DFT results

According to r2SCAN, cubic perovskite NbKO<sub>3</sub> (cell parameters taken from RbNbO<sub>3</sub>) has a calculated smallest direct gap of 2.515 eV. As measured, SrTiO3 (Pm-3m) at ambient pressure has a Poisson's ratio of 0.23 and a Debye temperature of 490 K. As measured, SrTiO3 (perovskite, Pm-3m) has a longitudinal speed of sound of 8.03 km/s (isotropic aggregate value) and a transverse speed of sound of 4.77 km/s (isotropic aggregate). According to PBEsol, cubic SrTiO3 in Pm-3m (at 4.5 GPa) has a Poisson's ratio (Hill average) of 0.247, a longitudinal speed of sound in a polycrystal of 8.400 km/s, a transverse speed of sound in a polycrystal of 4.872 km/s and an elastic Debye temperature of 712.6 K. Experimentally, unstrained RbLaS2 (R-3m) has a = 4.296, c = 22.93 Å (293 K, diffraction). According to PBE, rhombohedral rubidium lanthanum sulfide RbLaS₂ in R3̄m (ε_biax = -1% in the (0001) plane) has a lattice constant a of 4.281 Å, a lattice constant c of 23.21 Å, a density of 3.900 g/cm³, a mean distance to the nearest neighbour of 3.033 Å, a shortest distance from La to its first shell of neighbours of 2.911 Å and a longest distance from La to its first shell of neighbours of 2.911 Å. At the PET-OMat-S (machine-learned potential) level, Sn<sub>2</sub>Pd<sub>3</sub>Au<sub>3</sub> in Pm shows a formation energy of -0.29 eV/atom. At the optB88-vdW level, MoW<sub>3</sub>Se<sub>8</sub> in Pmm2 (uniaxial strain ε = -3% along [010]) shows a calculated band gap of 0.66 eV. According to PBE, CrZr<sub>5</sub>Sb<sub>2</sub> in I4/mcm has a magnetic moment of 0.00 μB/atom. When Cs (Im-3m) is measured, the bulk modulus is 2 GPa (298 K, isothermal). At the vdW-DF level, Cs in Im-3m shows a bulk modulus of 7 GPa. Experimentally, WSi2 (I4/mmm) has a highest zone-centre phonon of 450 cm⁻¹ (film, Raman scattering). At the PBE level, hexagonal WSi2 in P6222 (+1.6% biaxial strain in the (0001) plane) (remark: without LO-TO splitting) shows a highest zone-center phonon of 410 cm-1. According to SevenNet-0 (machine-learned potential), TaNbSi2 in R-3m has a volume of 16.7 Å³/atom. At the PBEsol level, Mn2P2O7 in C2/m (started as C2/m) shows a largest spin moment on one atom of 4.484 μB. According to PBE, LaFe3Si2 in P6/mmm (-2.4% biaxial strain in the (0001) plane) has a density of states within about 0.4 eV of the Fermi level of 0.850 states/eV per atom, a largest spin moment on one atom of 1.581 μB and a mean in-plane stress, positive in tension of -6.197 GPa. Measurements on unstrained ZnO (P63mc) find a band gap of 3.2 eV (300 K). According to HSE06@PBE, wurtzite ZnO in P6<sub>3</sub>mc (sheared by +1.5% between the [11-20] and [0001] axes) has a calculated band gap of 2.65 eV.